First-principles data

Crystal & Symmetry & Functional & Remark & Calculated bandgap [eV] & expt. \\
\hline
Zn3WN4 & I-42m & DD-r2SCANH with spin-orbit coupling & - & 3.58 & Zn3WN4 (Pmn21): band gap 4.0 eV (powder, diffuse reflectance) \\
Tm(OH)2Cl & P21/m & vdW-DF-cx & 4f levels left out & 4.70 & - \\
C$_2$H & R$\bar{3}$m, No. 166 & HSE06+D3 & - & 4.82 & - \\
aluminum selenide Al$_2$Se$_3$ & Cc, No. 9 & HSE06+D3 & - & 3.04 & band gap 3.1 eV \\
molybdenum nickel aluminum boride Mo$_4$Ni$_3$Al$_5$B$_4$ & Pmm2, No. 25 & r²SCAN & - & 0.00 & - \\
CaClNSr & R3m, No. 160 & HSE & - & 3.18 & - \\
NaTl-type CdLi & - & r²SCAN & - & 0.00 & - \\
NaLiCO3 & P-62m & HSE06+D3 & - & 6.41 & - \\
magnesium hafnium fluoride MgHfF$_6$ & R$\bar{3}$, No. 148 & HSE & - & 9.91 & - \\
cesium thallium bismuth bromide Cs$_2$TlBiBr$_6$ & P2$_1$/c, No. 14 & HSE & - & 2.58 & - \\
HK$_2$NbO$_4$ & Pm, No. 6 & DD-r2SCANH with spin-orbit coupling & - & 4.57 & - \\
cesium zinc tantalum telluride CsZnTaTe$_4$ & I$\bar{4}$, No. 82 & HSE & - & 2.05 & - \\
AsNaS$_2$ & C2/c, No. 15 & HSE & - & 2.06 & AsNaS2 (P21/c): band gap 2.23 eV \\
AsReSe & Pmn2$_1$, No. 31 & HSE & - & 0.00 & - \\
rubidium palladium chloride Rb$_2$PdCl$_6$ & P$\bar{3}$m1, No. 164 & HSE & - & 2.38 & - \\
aluminum bromide AlBr$_3$ & R$\bar{3}$, No. 148 & HSE06+D3 & - & 5.07 & - \\